1. Y7ScO12 [C2/c]: r2SCAN meta-GGA V/N 14.5 Å³/atom
2. AgScSe2 [P-3m1]: r2SCAN meta-GGA V/N 21.8 Å³/atom
3. Hf2N2S [P-3m1]: r2SCAN meta-GGA V/N 14.2 Å³/atom
4. Sn4SbTe3 [I4/mmm]: r2SCAN+rVV10 V/N 30.6 Å³/atom
5. Cs2SnAs2Se6 [P-3]: vdW-DF3-opt2 V/N 32.2 Å³/atom
6. Sr3Bi2Se6 [C2/m]: r2SCAN meta-GGA V/N 30.5 Å³/atom
7. Mg2Ge3O8 [P4332]: HSEsol V/N 10.6 Å³/atom
8. Zn4Al [R-3m]: r2SCAN meta-GGA V/N 14.7 Å³/atom
9. YPtGa3 [I4mm]: r2SCAN meta-GGA V/N 18.8 Å³/atom
10. Cr8Rh [I4/mmm]: r2SCAN meta-GGA V/N 13.2 Å³/atom
11. Tl2SiSe3 [P-1]: r2SCAN meta-GGA V/N 30.0 Å³/atom
12. NdSeCl [P21/c]: r2SCAN+rVV10 V/N 28.9 Å³/atom
13. AgBi24Sb7Se48 [Cm]: r2SCAN+rVV10 V/N 29.2 Å³/atom
14. Tl8Ti8W7TeO40F8 [C2]: r2SCANh V/N 14.9 Å³/atom
15. Y2Cu3 [Cmcm]: r2SCAN meta-GGA V/N 19.6 Å³/atom
16. Tl2Se2S [P21/c]: r2SCAN+rVV10 V/N 28.9 Å³/atom
17. HfNi2Al5 [I4/mmm]: r2SCAN meta-GGA V/N 14.2 Å³/atom
18. GdFeO3-type TmVO3: r2SCAN meta-GGA V/N 10.9 Å³/atom
19. La2Zn5In [Amm2]: r2SCAN meta-GGA V/N 21.3 Å³/atom
20. CePd2Al2 [P4/nmm]: r2SCAN meta-GGA V/N 19.3 Å³/atom; vs experiment: volume = 19.09 Å³/atom (293 K, diffraction)
21. Zn3N2 [Ia-3], no spin: r2SCAN meta-GGA V/N 11.5 Å³/atom
22. Ca2Bi [I4/mmm]: r2SCAN meta-GGA V/N 33.0 Å³/atom; vs experiment: volume = 30.71 Å³/atom (diffraction)
23. Zr3Ti2Ge3 [P63/mcm]: r2SCAN meta-GGA V/N 18.1 Å³/atom
24. Rb6OBr4 [R-3c]: r2SCAN meta-GGA V/N 37.2 Å³/atom; vs experiment: volume = 36.95 Å³/atom (diffraction)
25. Mg6PdIn3 [P21/m]: r2SCAN+rVV10 V/N 20.8 Å³/atom
26. PbCu16Si7Se16S8 [Pm]: r2SCANh V/N 19.9 Å³/atom
27. double perovskite Ca2AlTaO6: r2SCAN meta-GGA V/N 11.1 Å³/atom
28. YPd3P2 [C2/m]: r2SCAN meta-GGA V/N 16.4 Å³/atom
29. Cu72AgSi23 [P-6m2]: r2SCAN meta-GGA V/N 11.7 Å³/atom
30. NaInSe2 [R-3m]: r2SCAN+rVV10 V/N 23.7 Å³/atom; vs experiment: volume = 23.79 Å³/atom (diffraction)
31. Co3NiSi8 [Pm-3m]: revTPSS V/N 12.5 Å³/atom
32. Ba4ZrTi3O12 [I4mm]: HSE06 hybrid DFT V/N 13.2 Å³/atom